GFN1-xTB (tight binding) predicts that ordered Al0.5Ga0.5As [P-4m2] (-1.6% (001) biaxial strain) has a total energy per atom referenced to zero strain of 3.034 meV atom⁻¹ and a mean biaxial stress (tension positive) of -1.361 GPa. MACE-MPA-0 (machine-learned potential) predicts that AuCuSn8 [C222] (+2% uniaxial strain along [100], other dimensions held) has a total energy per atom referenced to zero strain of 2.085 meV atom⁻¹ and a σ_uniaxial (tensile > 0) of 1.284 GPa. DFT (LDA) predicts that ZrGeO4 [P-4m2] has a formation enthalpy of -2.68 eV/atom. DFT-PBE predicts that InAl2NP2 [I-4m2] has a density ρ of 3.732 g/cm3, a mean nearest-neighbor separation of 2.220 Å, a lattice parameter a of 3.762 Å, a cell length c of 15.39 Å and a mean bond length between the P site and its 4 nearest neighbours of 2.418 Å. r2SCANh gives β-Li3VO4 (uniaxial strain ε = -0.8% along [010]) a theoretical bandgap of 5.20 eV. When unstrained Li3VO4 (Pmn21) is measured, the optical gap is 3.87 eV (single crystal, UV-visible transmission edge). GFN1-xTB (tight binding) gives ordered MoS0.5Se1.5 [P-3m1] (ordered P-3m1 structure with 5% unlike-atom pairs) (remark: doubtful: it relaxed to a cell whose proportions differ from the given one's by over 8%) a cell volume per atom of 19.7 Å³ per atom. DFT (r2SCAN) gives LaAg2In [Fm-3m] a theoretical bandgap of 0.00 eV. DFT-PBEsol predicts that MgAs2O6 [P42/mnm] has a cell volume per atom of 9.5 Å³ per atom. PBE0@PBE predicts that InGaY2N4 [P-42m] (+1.5% (100) biaxial strain) (remark: doubtful: the step to a band edge, which was taken from another method's bands, may not hold here) has a theoretical bandgap of 2.21 eV. rev-vdW-DF2 predicts that B2NSb [P-6m2] has a formation enthalpy of 1.55 eV/atom. DFT-PBEsol predicts that AlInN2 [P4/mmm] has a cell volume per atom of 10.9 Å³ per atom. GFN1-xTB (tight binding) gives ordered Ge0.9Si0.1 [I-4m2] (sheared by +2.4% between the [001] and [100] axes) a total energy per atom referenced to zero strain of 1.757 meV atom⁻¹ and a shear component of the stress tensor of 0.972 GPa.